Simulation summary

With an optimally tuned hybrid with spin-orbit coupling, we obtain for KTh2V3O12 (C2/c) a calculated band gap E_g of 5.10 eV.

In the lab, CaIn2O4 (Pnma) shows a band gap of 3.2 eV (powder, approximate, RuO2-loaded photocatalyst). Calculations on monoclinic calcium indate (CaIn2O4) (Cm, #8) with HSE06 yield a calculated band gap E_g of 2.85 eV.

Calculations on hexagonal ScInS2 (P63/mmc, #194) with r2SCAN yield a calculated band gap E_g of 0.67 eV.

Calculations on orthorhombic lithium orthoniobate (Li3NbO4) (Cmcm, #63) with HSE06 yield a calculated band gap E_g of 4.35 eV.

Calculations on tetragonal LiFe2P2 (I4/mmm, #139) with r2SCAN yield a calculated band gap E_g of 0.00 eV.

With HSE06, we obtain for monoclinic SbS3F5 (C2, #5) a calculated band gap E_g of 1.32 eV.

With r2SCAN, we obtain for cubic RuHgZn2 (Fm-3m, #225) a calculated band gap E_g of 0.00 eV.

Calculations on monoclinic Rb2Li2HfSe4 (C2/m, #12) with DD-r2SCANH with spin-orbit coupling yield a calculated band gap E_g of 2.42 eV.

With G0W0 with spin-orbit coupling, we obtain for rhombohedral Ba2NF (R-3m, #166) a calculated band gap E_g of 2.07 eV.

Calculations on rhombohedral YMgS2 (R-3m, #166) with r2SCAN+rVV10 yield a calculated band gap E_g of 0.00 eV.

Calculations on tetragonal Li4RuH5 (I4/m, #87) with r2SCAN yield a calculated band gap E_g of 0.00 eV.

With HSE06, we obtain for hexagonal Nd3CuSnS7 (P63, #173) (remark: 4f levels left out) a calculated band gap E_g of 2.75 eV.

In the lab, Sr2GaNbO6 (I4/m) shows a band gap of 3.8 eV (powder, diffuse reflectance). Calculations on rhombohedral Sr2GaNbO6 (R-3, #148) with r2SCAN+rVV10 yield a calculated band gap E_g of 3.96 eV.

With DD-r2SCANH with spin-orbit coupling, we obtain for orthorhombic CsLuMgS3 (Cmcm, #63) a calculated band gap E_g of 4.70 eV.

Calculations on monoclinic sodium hexafluoroscandate with r2SCAN yield a calculated band gap E_g of 7.95 eV.

With r2SCAN, we obtain for monoclinic RbTi2NbBi4 (C2/m, #12) a calculated band gap E_g of 0.00 eV.

Calculations on monoclinic barium azide (Ba(N3)2) (P21/m, #11) with r2SCAN yield a calculated band gap E_g of 4.26 eV.

Calculations on cubic LaMgCd2 (Fm-3m, #225) with r2SCAN yield a calculated band gap E_g of 0.00 eV.

With HSE06, we obtain for tetragonal AgBaTeF (P4/nmm, #129) a calculated band gap E_g of 2.44 eV.

Calculations on orthorhombic cesium selenide (Cs2Se) (Pnma, #62) with HSE06+D3 yield a calculated band gap E_g of 3.03 eV.

Calculations on trigonal GeSi2O6 (P31, #144) with HSE06 yield a calculated band gap E_g of 6.58 eV.

Calculations on tetragonal RbGaH4 (I41/amd, #141) with HSE06 yield a calculated band gap E_g of 5.49 eV.

Calculations on tetragonal barium perrhenate (BaRe2O8) (I-4, #82) with HSE06 yield a calculated band gap E_g of 5.54 eV.

Calculations on NaHgSe (C2/m) with r2SCAN yield a calculated band gap E_g of 1.68 eV.